Computed values

According to r2SCAN, Y substituting for Zr in ZrNbO4 in P-4m2 (1 in 4) has a length of lattice vector a of 3.581 Å, a c-axis lattice parameter of 5.196 Å, an average distance from the impurity site to the 4 nearest atoms of 2.243 Å and a relative variation of the volume per atom of 1.675 %.

Experiment gives undoped TiO2 (I41/amd) a band gap of 3.4 eV. According to PBEsol, a neutral O vacancy (2-fold site) in TiO2 in Pnma (24-atom cell) has a calculated maximum gap around the Fermi energy of 2.759 eV and a calculated gap between the highest occupied and lowest unoccupied levels of 0.031 eV.

At the PBEsol level, the (100) surface of TiTaGe2Si2 in C2 (6.4 Å film) shows a work function of 4.31 eV.

At the HSE06@PBE level, WMo2S6 in Cm, no. 8 shows a calculated minimum direct energy gap of 1.965 eV.

At the PBE level, the (100) surface of IrCu5 in C2/m (18.8 Å film) shows a N(E) within ~0.2 eV of E_F of 0.546 states/eV per atom.

According to PW91, a Si-for-Ge substitution in ilmenite-type zinc metagermanate in R-3, no. 148 (1 in 8) has a calculated maximum gap around the Fermi energy of 2.594 eV and a calculated gap between the highest occupied and lowest unoccupied levels of 2.594 eV.

According to LDA, GeSiN2O in Cm, no. 8 (remark: doubtful) has a reciprocal of the direction-averaged inverse hole effective mass of 2.774 mₑ.

According to r2SCAN, a Se-for-P substitution (next to 3 Ga and 1 In) in ordered In0.5Ga0.5P0.75As0.25 in R3m, no. 160 (1 in 12) has a length of lattice vector a of 4.086 Å, a c-axis lattice parameter of 39.88 Å, an average distance from the impurity site to the 4 nearest atoms of 2.653 Å and a relative variation of the volume per atom of 1.962 %.

According to PBE, the (001) surface of ordered Hf0.5Ti0.5O2 in P2_1/c, no. 14 (5.2 Å film) has a surface formation energy of 0.99 J m⁻².

According to r2SCAN, Nb3Bi in Pm-3n has a volume of 19.2 Å³ per atom.

According to r²SCAN+rVV10, a Se-for-As substitution (site 5 of 6) in In2AlAs3 in P3m1, no. 156 (1 in 24) (remark: doubtful: it includes the strain energy of another functional's geometry) has a substitution energy E_sub of 0.16 eV.

According to LDA, a neutral Ga vacancy (site 4 of 4) in InGaAs2 in Pm (32-atom cell, from the pure elements) (remark: doubtful: it includes the strain energy of another functional's geometry) has a defect formation enthalpy ΔH_f of 3.24 eV.

At the PET-MAD-S 1.6 (machine-learned potential) level, Cd2HgSeTe2 in P3m1 shows a second-order elastic constant C44 of 9.76 GPa, a Poisson's ratio from the Hill-averaged bulk and shear moduli of 0.367, a longitudinal wave velocity of the polycrystalline aggregate of 2.990 km s⁻¹, a transverse sound velocity v_t of the polycrystalline aggregate of 1.370 km s⁻¹ and a Debye temperature derived from elastic moduli of 143.0 K.

According to PBEsol, neutral antisite Hf on the vanadium sublattice in C15 HfV2 in Fd-3m, no. 227 (24-atom cell) has a N(E) within ~0.4 eV of E_F of 1.756 states/eV per atom.

According to LDA, the (100) surface of platinum dibismuthide in I4/mmm, no. 139 (8.5 Å film) has a N(E) within ~0.2 eV of E_F of 0.490 states/eV per atom.

According to PBEsol, a Fe-for-Mo substitution (next to 3 S, 2 Se and 1 Te) in a sheet of ordered MoSSe0.5Te0.5 (12.5% Fe) (remark: doubtful) has an IP of 4.19 eV.

At the HSE06@PBE level, the (10-10) surface of GaF3 in R-3c (7.2 Å film) shows an IP of 11.45 eV.

At the PET-OMat-S (machine-learned potential) level, the (100) surface of tetragonal diiron arsenide (5.5 Å film) shows a surface formation energy of 1.44 J m⁻².

According to PBE0@PBE, LaY2AlO6 in R3 has a calculated maximum gap around the Fermi energy of 6.527 eV and a calculated gap between the highest occupied and lowest unoccupied levels of 6.527 eV.

At the rev-vdW-DF2 level, a sheet of PdSeO3 in P21/m (1 layer) shows a conduction-band effective mass of 1.92 mₑ.

According to PBEsol, the (001) surface of rock-salt scandium(III) nitride in Fm-3m, no. 225 (13.4 Å film) has a work function of 3.58 eV.

At the PBEsol level, the (11-20) surface of AuAg6 in R-3 (3.8 Å film) shows a surface formation energy of 1.15 J m⁻².

According to vdW-DF-cx, an Al-for-Pb substitution in tetragonal perovskite lead(II) titanate (25% Al) has a calculated maximum gap around the Fermi energy of 2.254 eV and a calculated gap between the highest occupied and lowest unoccupied levels of 0.000 eV.

According to PBE, neutral antisite C on the N sublattice in Hf4C3N in Pm-3m, no. 221 (32-atom cell) has an average outward displacement of the defect's nearest neighbors of -0.010 Å and a maximum host-atom displacement of 0.010 Å.

According to PBE, the (10-10) surface of NbMo2 in P-3m1 (13.1 Å film) (remark: doubtful: the cells may differ in a second way, such as a distortion that only some of them made, so their differences needn't come from the stated change) has a work function of 4.24 eV.

According to PBE, the (001) surface of indium monobismuthide in P4/nmm, no. 129 (15.0 Å film) has a surface formation energy of 0.19 J m⁻².

At the MEAM (force field) level, the (001) surface of Fe2Co in Fmmm, no. 69 (6.0 Å film) shows a surface formation energy of 2.41 J m⁻².

At the PBEsol level, a Ti-for-Hf substitution in C15 HfNi2 (1 in 8) shows a length of lattice vector a of 6.809 Å, an average distance from the impurity site to the 16 nearest atoms of 2.828 Å and a relative variation of the volume per atom of -1.092 %.

At the PET-OMat-S (machine-learned potential) level, GeSi3C3Sn in P3m1, no. 156 shows a Hill shear modulus of 80.28 GPa, a Young's modulus E in the Hill approximation of 199.8 GPa, a second-order elastic constant C11 of 219.7 GPa, a second-order elastic constant C12 of 69.20 GPa, a second-order elastic constant C13 of 76.75 GPa and a second-order elastic constant C33 of 300.1 GPa.

According to PBEsol, a neutral missing O atom (next to 3 La, 6 O and 3 Y) in LaY2LuO6 in P3m1, no. 156 (30-atom cell) has an average outward displacement of the defect's nearest neighbors of 0.022 Å and a maximum host-atom displacement of 0.065 Å.

According to revPBE, a (10-10)-cut slab of RuAl2 (about 15 Å thick ({211} on the underlying cubic axes), with Ge for the outermost Al) has a N(E) within ~0.2 eV of E_F of 0.598 states/eV per atom.

According to PBEsol, a neutral Ru vacancy (site 2 of 3) in Ru5Pt in P-6m2 (under +1.5% of biaxial strain in the (0001) plane, 24-atom cell) has a N(E) within ~0.4 eV of E_F of 1.111 states/eV per atom.